DFT results

LaPtCuSn<sub>2</sub> (P4/nmm, no. 129); r2SCAN; density 9.52 g/cm³; energy above competing phases 1 meV/atom; cohesive energy 4.77 eV/atom; states at Fermi level 0.39 per eV per atom
Zn-doped GaP (1×10¹⁷ cm⁻³) under +0.165% strain; effective-mass theory with HSE06 parameters and dopant level, in ionisation statistics; freeze-out temperature 180 K
NaAu<sub>4</sub>Pb (F-43m, no. 216); r2SCAN; volume 20.8 Å³ per atom
Zr<sub>2</sub>Fe (I4/mcm, no. 140); PBE; density 7.06 g/cm³; energy above competing phases 10 meV/atom; cohesive energy 5.92 eV/atom; states at Fermi level 0.95 per eV per atom
Pb<sub>3</sub>O<sub>2</sub>I<sub>2</sub> (C2/m, no. 12); r2SCAN; electronic permittivity by r2SCAN 6.13
BaTa<sub>2</sub>V<sub>2</sub>O<sub>11</sub> (R-3m, no. 166), neutral Vac<sub>O</sub>, O-rich; r2SCAN; formation energy 4.77 eV
NpAsS (P2<sub>1</sub>/m, no. 11); r2SCAN; formation energy -1.65 eV per atom
HgU<sub>2</sub>O<sub>7</sub> (R-3m, no. 166); HSE06; theoretical least direct gap 3.37 eV
PbTi<sub>2</sub>SnO<sub>6</sub> (R-3, no. 148); HSE06; theoretical band gap 2.14 eV
ordered In<sub>0.25</sub>Ga<sub>0.75</sub>N (Pmn2<sub>1</sub>, no. 31); r2SCAN; theoretical band gap 1.56 eV [lab value: In0.25Ga0.75N (alloy, P63mc): band gap 2.55 eV (film, 105 nm, 295 K, optical transmission)]
ordered Ge<sub>0.75</sub>Si<sub>0.25</sub>O<sub>2</sub> (P2<sub>1</sub>/c, no. 14); r2SCAN; formation energy -2.07 eV per atom
ScZrF7 (P-421m); r2SCAN; net magnetic moment 0.00 μB per atom
CsLaCdSe3 (Cmcm); GW (G0W0 from r2SCAN); theoretical band gap 3.46 eV
O3-NaScO2 (R-3m); r2SCAN; density 3.57 g/cm³; energy above competing phases -195 meV/atom; cohesive energy 5.81 eV/atom
Co4Zn (P3m1); r2SCAN; density 8.92 g/cm³; cohesive energy 4.04 eV/atom; states at Fermi level 0.50 per eV per atom
Zn<sub>4</sub>Ga (P-3m1, no. 164); PET-OMat, on slabs that it relaxed and DFT didn't; mean surface energy of the equilibrium shape, from slabs that a learned potential alone relaxed 0.44 J/m²; share of the equilibrium shape on its main form of face, from slabs that a learned potential alone relaxed 44 %; flatness of the equilibrium shape, from slabs that a learned potential alone relaxed 1.32; elongation of the equilibrium shape, from slabs that a learned potential alone relaxed 1; sphericity of the equilibrium shape, from slabs that a learned potential alone relaxed 0.90
NaTl<sub>2</sub>YCl<sub>6</sub> (I4/m, no. 87); r2SCAN; density 4.24 g/cm³; energy above competing phases 9 meV/atom; cohesive energy 3.68 eV/atom
GaSb with Zn impurities at 10^17.6 cm⁻³, grown at 500 °C under conditions corresponding to 0.55 on a scale from anion-poor (0) to anion-rich (1); HSE (33% exact exchange) defect and phase energies with PBEsol corrections in mass action (remark: in holes, at the solubility limit); log10 of the doping limit per cm³ 20.38
SrNi3Zn2 (P6/mmm), (10-10) surface; RPBE; adsorption energy of N by RPBE -0.29 eV
SiC: 4H-SiC with 1 C and 1 N added, and 2 Si removed, structure 7cc585; PBEsol; energy from the start -6.93 eV
HfO2: monoclinic HfO2 with 3 C, 1 F and 1 H added, and 3 O removed, in charge state +2, structure f539df; r2SCAN; energy from the start -0.66 eV
hexagonal 4H-SiC grown at T = 1525 °C (anion share 1) and doped to 10^20.1 cm⁻³ with aluminum and to 10^19.8 cm⁻³ with germanium; r2SCAN; log10 of the holes per cm³ 19.57; log10 of the compensating charge per cm³ 15.25; supersaturation 0.102 eV
Na<sub>3</sub>TaTe<sub>4</sub> (I-43m, no. 217); r2SCAN+rVV10; theoretical band gap 1.04 eV
Na<sub>3</sub>SnSbO<sub>6</sub> (P1, no. 1); r2SCAN; volume 13.1 Å³ per atom
NiBN (P-3m1), (0001) surface; RPBE; adsorption energy of CH3 by RPBE 2.35 eV
Sc<sub>2</sub>Rh<sub>3</sub>Si<sub>5</sub> (C2/c, no. 15); r2SCAN; formation energy -0.92 eV per atom
GaP:Be (40% GaAs, [Be] = 10^19.9 cm⁻³, growth temperature 1000 °C, anion share 0.4); r2SCAN; log10 of the holes per cm³ 19.90; log10 of the compensating charge per cm³ 15.25; log10 of the solubility per cm³ 20.45; supersaturation -0.304 eV
MgSc<sub>2</sub>S<sub>4</sub> (Fd-3m, no. 227); r2SCAN+rVV10; formation energy -2.07 eV per atom
CuP<sub>3</sub> (I-42d, no. 122); HSE06; volume 17.2 Å³ per atom
HF with trifluoroacetic acid, 150 °C, 15000 Pa; B3LYP-D3(BJ) (remark: the pressure is the additive's, beside 1,000 Pa of HF); helper's saddle energy on nitride -0.45 eV; helper's saddle energy on oxide 0.26 eV
LaLuSe<sub>3</sub> (Cmcm, no. 63); r2SCAN; theoretical band gap 0.82 eV
rhombohedral ZnIn<sub>2</sub>S<sub>4</sub>; r2SCAN+rVV10; net magnetic moment 0.00 μB per atom